First-principles data

Formula; Symmetry; Method; Magnetic moment per atom [μB per atom]; observed
Heusler SnFeCo2; #225; r²SCAN; 1.50; SnFeCo2 (Fm-3m): saturation moment per atom = 1.295 μB (film, 5 K, magnetometry)